Computed values

Formula	Symmetry	Case	Functional	Remark	Result	expt.
MgZnO2	Cmmm	-	DFT (PBEsol)	-	ΔEf -2.04 eV per atom	-
titanium vanadium nitride Ti2VN3	I4/mmm	(110) face, 8.3 Å thick film	vdW-DF	-	vacuum work function 3.08 eV	-
ordered W0.5Mo0.5Se2	Pmmn	-	rev-vdW-DF2	-	theoretical minimum direct band gap 1.132 eV	W0.5Mo0.5Se2 (alloy, P63/mmc): smallest direct gap 1.6 eV (80 K, reflectance)
ordered Ge0.375Si0.625	P3m1	neutral Ge vacancy (V(Ge)) (site 2 of 3), supercell size: 32 atoms, chemical potential limit: Si-rich	SCAN	doubtful: it includes the strain energy of another functional's geometry	formation energy 3.97 eV	-